We ran SG4 on CuGeS3Y [P2_1/m, no. 11] and found that its volume is 20 Å3/atom.

When Pb5Se4Te [P-6m2, no. 187] is calculated with r2SCAN, the average electron effective mass is 0.24 m0.

In experiments on PuPt (Cmcm), the saturation moment per atom is 0.11 μB (magnetisation). When the Pu-Pt compound PuPt [R-3m, no. 166] is calculated with LDA (VWN) (remark: not the ground state), the net magnetization is 2.1 Bohr magnetons per atom.

We ran PBEsol on the Fe-Co-Pd compound Fe2Co4Pd [R3m, no. 160] and found that its net magnetization is 1.7 Bohr magnetons per atom.

We ran MACE-MPA-0 (machine-learned potential) on CrVAl [I4mm] and found that its shear modulus (VRH average) is 91.14 GPa, its polycrystalline Young's modulus (Hill) is 229.7 GPa, its elastic constant C11 is 268.2 GPa, its elastic constant C12 is 109.9 GPa, its elastic constant C13 is 104.7 GPa and its elastic constant C33 is 261.7 GPa.

We ran r2SCAN on the magnesium lead phosphide MgPbP2 [I-42d, no. 122] ([001] axis strained uniaxially by +1.6%) and found that its volume is 27 Å3/atom.

When the Cu-Co compound Cu7Co [I4/mmm, no. 139] is calculated with PBEsol, the volumetric mass density is 9.268 g cm⁻³, the nearest-neighbor distance averaged over all atoms is 2.517 Å, the lattice constant a is 5.034 Å, the lattice parameter c is 7.125 Å and the avg. NN distance at the Co site (12 neighbors) is 2.518 Å.

We ran HSE06 on RbKInSb [P-6m2] and found that its calculated energy band gap is 0.0 eV.

We ran r2SCAN+rVV10 on PS2 [P-3m1, no. 164] and found that its volume is 18 Å3/atom.

We ran PBEsol+DMFT on the manganese nitride Mn3N [P6_322, no. 182] and found that its largest long-lived d-shell local moment in the paramagnetic state is 3.134 μB and its instantaneous d-shell moment (maximum over sites) is 3.419 μB.

Experimentally, Hg2O4S (P2/c) has a formation enthalpy of -741.99 kJ/mol (298 K). We ran LDA on Hg2O4S [P2/c, no. 13] (remark: doubtful: it includes the strain energy of another functional's geometry) and found that its ΔHf is -1.2 eV/atom.

We ran PBEsol on GeSnO4 [C2] and found that its calculated minimum direct band gap is 2.509 eV.